| formula | space group | system | theory | remark | result | experimental value |
|---|---|---|---|---|---|---|
| RuIrAg2Al5 | Pmm2 | - | r2SCAN | - | net moment 0.2 μB per atom | - |
| CdZnO2 | P3m1 | - | r2SCAN | - | calculated smallest direct gap 0.428 eV | - |
| ScIn2AlO6 | R3 | +2% uniaxial strain along [1-100] | SevenNet-l3i5+D3(BJ) (machine-learned potential) | - | energy relative to the unstrained cell 3.006 meV/atom; uniaxial stress, positive in tension 4.235 GPa | - |
| Li8GeO6 | P6_3cm | - | MACE-MPA-0 (machine-learned potential) | - | volume 10 Å³ per atom | volume = 9.37 Å³/atom (diffraction) |
| SiGe | Imm2 | ε_biax = +1% in the (010) plane, all other strains zero | GFN1-xTB (tight binding) | - | energy relative to the unstrained cell 2.505 meV/atom; mean in-plane stress, positive in tension 1.688 GPa | - |
| ZrGeO4 | P-4m2 | at 3 GPa | LDA | doubtful | hole mass (harmonic mean over directions) 1.532 m_e | - |
| MgHgTe2 | P3m1 | - | WC | - | mean electron mass 0.05 electron masses | - |
| Sn3Si5 | C2/c | constrained to the Ge3Si5 lattice | PW91 | doubtful: the gap is so narrow that the bands may be inverted | hole mass (harmonic mean over directions) 0.186 m_e | - |
| Ge6SiC5 | Cm | at 4 GPa | r2SCAN | - | density of states within about 0.4 eV of the Fermi level 0.175 states/eV per atom | - |
| MnFeCo3Ni3 | P4mm | [001] axis strained uniaxially by +1.5% | MEAM (force field) | - | volume 11 Å³ per atom | - |
| InBPAs | R3m | - | MACE-MPA-0 (machine-learned potential) | - | lowest optical phonon at the zone centre (negative if imaginary) 77.40 cm⁻¹ | - |
| NaOH | Pbcm | ε_biax = +1.5% in the (010) plane, all other strains zero | PBEsol | - | calculated smallest direct gap 3.235 eV | - |
| Ti3VO8 | Cmmm | initial structure: Cmmm, form 1 | HSE06 | - | net moment 0.1 μB per atom | - |
| Al3PAs2 | Cc | - | mBJ | - | calculated band gap 2.2 eV | - |
| K2LiCo3F12 | C2/m | - | PBE+U | - | lattice constant a 12.13 Å; lattice constant b 7.351 Å; lattice constant c 7.103 Å; β of the conventional cell 122.7 ° | - |
| Sc5Al2N7 | R-3m | [0001] axis strained uniaxially by -1% | PBE | - | mean transverse strain 0.170 % | - |
| alpha-CsCl | Pm-3m | +0.5% biaxial strain in the (111) plane | PBEsol | - | volume 34 Å³ per atom | unstrained CsCl (Pm-3m): volume = 34.84 Å³/atom (diffraction) |
| L12 Pd3Pt | Pm-3m | - | PBE | - | elastic constant C44 71.43 GPa; Poisson's ratio (Hill average) 0.375; longitudinal speed of sound in a polycrystal 4.303 km/s; transverse speed of sound in a polycrystal 1.924 km/s; elastic Debye temperature 260.2 K | - |
| Co3NiSiPb | P3m1 | - | PBE | - | density of states within about 0.2 eV of the Fermi level 1.166 states/eV per atom; spin polarisation near the Fermi level -44.35 %; largest spin moment on one atom 0.891 μB | - |
| Ge3Si | P-4m2 | [001] axis strained uniaxially by +1% | Tersoff (force field) | without LO-TO splitting | top optical phonon 429 cm⁻¹ | - |
| CdCoO2 | Cmmm | - | PBE | doubtful | density of states within about 0.4 eV of the Fermi level 0.826 states/eV per atom | - |
| AuAg7InBi | Pm | - | PBEsol+D3(BJ) | doubtful: it includes the strain energy of another functional's geometry | energy of formation 0.1 eV per atom | - |
| CdZn6O7 | Imm2 | (010) biaxial strain, ε = +0.8% | PBEsol | - | longest distance from O to its first shell of neighbours 2.189 Å; strain normal to the (010) plane -0.816 % | - |
| TaNb5N6 | C2/m | +1% biaxial strain in the (001) plane | PBEsol | - | lattice constant a 16.22 Å; lattice constant b 3.106 Å; lattice constant c 5.352 Å; density 9.476 g/cm³; mean distance to the nearest neighbour 2.166 Å; shortest distance from N to its first shell of neighbours 2.098 Å | - |